First-principles data

HSE06+D3 run on SnSSe in C2/m finished: volume per atom = 25.1 Å³/atom
r²SCAN run on Al₅As₂P₂Sb in Imm2 finished: volume per atom = 23.0 Å³/atom
r²SCAN run on NaCdSbS3 in C2/c finished: volume per atom = 23.6 Å³/atom
r2SCAN+SOC run on CaAuAl in P4/nmm finished: volume per atom = 22.0 Å³/atom
r²SCAN run on Bi₄MoWO₁₂ in C2 finished: volume per atom = 14.0 Å³/atom
r²SCAN run on CsTiO6I in P312 finished: volume per atom = 17.5 Å³/atom
Stillinger-Weber (force field) run on CdHg4S2Se3 in I-4m2 finished: volume per atom = 26.8 Å³/atom
r2SCAN+D3(BJ) run on Hf2SnSe5Te in Cm finished: volume per atom = 27.1 Å³/atom
PET-OMAD-S (machine-learned potential) run on Y₃BiTe₂ in C2/m finished: volume per atom = 28.6 Å³/atom
r²SCAN run on MgSc₂Ge₂ in P4/mbm finished: volume per atom = 19.3 Å³/atom
r²SCAN run on VRuGa in I4mm finished: volume per atom = 13.5 Å³/atom
EAM (force field) run on Pd₂Cu₉Au₃ in I4/mmm finished: volume per atom = 14.5 Å³/atom
PET-OMat-S (machine-learned potential) run on Rb₂TlBr₃ in Immm finished: volume per atom = 41.7 Å³/atom
r²SCAN run on VIr₂Te₆ in C2/m finished: volume per atom = 25.0 Å³/atom
WC run on Cs₂Sr₄BiSbO₁₀ in C2/m finished: volume per atom = 17.1 Å³/atom
PBEsol run on CsYCdBr₆ in P312 finished: volume per atom = 39.6 Å³/atom
rev-vdW-DF2 run on VS₂N₃Cl₂ in P1̄ finished: volume per atom = 18.2 Å³/atom
PBEsol run on Y₂PdGe₂ in P4/mbm finished: volume per atom = 20.0 Å³/atom
r2SCAN+rVV10 run on LaYAu4 in P4/mmm finished: volume per atom = 21.9 Å³/atom
PBEsol run on Sc₂Pd₄Zn₃ in C2/m finished: volume per atom = 15.2 Å³/atom
PET-OMAD-S (machine-learned potential) run on WC-type ZrSe finished: volume per atom = 19.4 Å³/atom
PET-OMAD-S (machine-learned potential) run on ScAg₈Zn₂ in C2/m finished: volume per atom = 16.4 Å³/atom
HSE06 run on Mo finished: volume per atom = 15.4 Å³/atom [observed: volume 15.59 Å³/atom (diffraction)]
LDA run on MgBrAt in C2/m finished: volume per atom = 30.9 Å³/atom
EAM (force field) run on Ti₂WNi in Cmmm finished: volume per atom = 15.6 Å³/atom
rigid-ion Morse (force field) run on Sr4SnSiO8 in F222 finished: volume per atom = 17.2 Å³/atom
PBEsol run on BaSrAg₂AsSb in Imm2 finished: volume per atom = 27.3 Å³/atom
HSE06 run on Zn₂Si₂PSbAs₂ in C2 finished: volume per atom = 22.2 Å³/atom
PBEsol run on Ni₇Ru in P6̄m2 finished: volume per atom = 10.8 Å³/atom
rVV10 run on Na6TeSeH2 in Fm-3m finished: volume per atom = 20.0 Å³/atom
r²SCAN run on IrCu₂In₃ in C2/m finished: volume per atom = 16.6 Å³/atom
LDA run on PdNi₂Ge₂Si in P4mm finished: volume per atom = 13.5 Å³/atom